At the r²SCAN+rVV10 level, BiInSSe₂ (P3m1) shows a harmonic average of the effective mass of holes over crystal directions of 0.542 m_e.
At the DFT-r2SCAN level, BiF₆Tl (Fm3̄m) (-2.4% uniaxial strain parallel to [001]) shows an average electron effective mass of 0.43 m_e.
At the PET-OMAD-S (machine-learned potential) level, Cs4CdZnGe2 (C2/m) (-3% biaxial strain in the (001) plane) shows a volume of 37 Å^3/atom.
According to MACE-MPA-0 (machine-learned potential), AuCu₇In (Imm2) has a formation energy from the elements of 0.0 eV per atom.
According to DFT-r2SCAN, MnAu3Ga (P21/m) has a formation energy from the elements of -0.2 eV per atom.
According to DFT (LDA), P₅TiY₄ (I4/m) has an electronic DOS in a window of about ±0.2 eV centered on the Fermi energy of 0.306 states/eV per atom.
At the MACE-MPA-0 (machine-learned potential) level, CoPtSi₂W₂ (R3̄m) (remark: doubtful: it relaxed to a cell whose proportions differ from the given one's by over 8%) shows a softest optical mode frequency at q = 0 (negative if unstable) of -36.56 cm⁻¹.
According to HSEsol, Mn3IrRhTe8 (Cm) (at 4 GPa) (remark: doubtful: it relaxed to a cell whose proportions differ from the given one's by over 8%) has a total magnetic moment per atom of 0.9 μB per atom.
Experiment gives unstrained SnS (Pnma) an electron mass of 0.45 m_e (density-of-states, approximate). According to DFT-PBEsol, alpha-SnS (Pnma) (+1.6% biaxial strain in the (001) plane, other dimensions held) (remark: doubtful: it relaxed to a cell whose proportions differ from the given one's by over 8%) has an average electron effective mass of 0.21 m_e.
According to LAK, AuCu₂Sn (Cmmm) (constrained to the Cu₂InSn lattice) has an electronic DOS in a window of about ±0.2 eV centered on the Fermi energy of 0.340 states/eV per atom.
At the DFT-r2SCAN level, Sc₅SiTe₄ (I4/m) shows an electronic DOS in a window of about ±0.2 eV centered on the Fermi energy of 0.593 states/eV per atom.
At the HSE12 level, C₈H₁₈N₂Te₄ (C2/m) shows a calculated E_g^dir of 1.981 eV and a harmonic average of the effective mass of holes over crystal directions of 0.973 m_e.
According to DFT-PBEsol, La4CuAg2Ga (R-3m) has an electronic DOS in a window of about ±0.2 eV centered on the Fermi energy of 1.026 states/eV per atom.
At the LDA (VWN) level, AlSc₂Si₂ (Immm) shows an electronic DOS in a window of about ±0.2 eV centered on the Fermi energy of 0.507 states/eV per atom.
According to mBEEF, Pd₆TiY₂ (P6/mmm) (constrained to the Y₂TiCu₆ lattice) has an electronic DOS in a window of about ±0.2 eV centered on the Fermi energy of 0.689 states/eV per atom, a spin polarization around the Fermi energy of 9.95 % and a largest on-site spin moment of 0.812 Bohr magnetons.
At the PET-OMat-S (machine-learned potential) level, Al₃Hf₂Ru (P6₃/mmc) (+3.6% uniaxial strain parallel to [112̄0]) shows an E_strain of 11.96 meV per atom and a uniaxial stress σ (positive in tension) of 6.121 GPa.
According to HSE06+D3(BJ), Nb₂Se₁₀Sn₃ (C2/m) (constrained to the Nb₂Sn₃S₁₀ lattice) has a calculated energy gap of 0.0 eV.
According to rev-vdW-DF2, InAlSb2 (P63mc) has a formation energy from the elements of 0.0 eV per atom.
According to DFT-PBEsol, Mg₂Mn₂S₃Se (R3m) (remark: not the ground state) has a total magnetic moment per atom of 1.2 μB per atom.
According to AM05, Cu₃Ni₂ (Immm) (remark: doubtful) has a spin polarization around the Fermi energy of -15.55 %.
According to DFT-HSE06, Ag₂SmZn (R3̄m) has a calculated energy gap of 0.0 eV.
At the Stillinger-Weber (force field) level, Cd₂SSeTe₃Zn₃ (Cm) (Cm site ordering, fraction of unlike pairs = 56%) shows a volume of 27 Å^3/atom.
According to DFT-PBEsol, Zr4HgC2Bi (P-6m2) has an electronic DOS in a window of about ±0.2 eV centered on the Fermi energy of 0.529 states/eV per atom.
At the MACE-MPA-0 (machine-learned potential) level, BFeY (P4/nmm) (under biaxial strain of +2% in the (001) plane) shows a volume of 17 Å^3/atom.
At the DFT-r2SCAN level, Ti3Cr2C2N3 (I4mm) (at 12 GPa) shows a calculated energy gap of 0.0 eV.
At the DFT-PBEsol level, Ag₂O₂Pd (Immm) (under biaxial strain of -2% in the (010) plane) shows a calculated energy gap of 0.0 eV.
At the DFT-PBEsol level, BaMgAu (P-62m) (-1.5% uniaxial strain along [11-20]) shows an E_strain of 0.530 meV per atom and a uniaxial stress σ (positive in tension) of -0.371 GPa.
Experiment gives Bi (Cmce) a = 4.53, c = 4.87 Å (film, 1 layer, 295 K, STM, on the paper's own axes). Experiment gives unstrained Bi (rhombohedral, R-3m) a density of 9.8 g/cm³ (298 K). At the DFT-PBEsol level, Bi-IV (Cmce) (-3% uniaxial strain parallel to [010]) shows a cell length a of 11.51 Å, a b of 6.460 Å, a unit-cell parameter c of 6.582 Å, a density of 11.34 g/cc, a ⟨d_NN⟩ of 3.284 Å and a minimum first-shell distance around Bi of 3.230 Å.
At the r²SCAN+rVV10 level, Hf2ZrSe3Te3 (P3m1) shows a cell length a of 3.850 Å, a unit-cell parameter c of 19.64 Å, a density of 7.034 g/cc and a ⟨d_NN⟩ of 2.771 Å.
At the evGW0@r²SCAN level, Hf₂O₈TiZr (C2/m) shows a calculated E_g^dir of 4.700 eV.
At the DFT-r2SCAN level, BaPt₂Si (P6₃/mmc) shows a bulk modulus B of 88 GPa.
At the optPBE-vdW level, MgNi₅ (Cmmm) shows an electronic DOS in a window of about ±0.2 eV centered on the Fermi energy of 1.248 states/eV per atom, a spin polarization around the Fermi energy of -59.16 % and a largest on-site spin moment of 0.405 Bohr magnetons.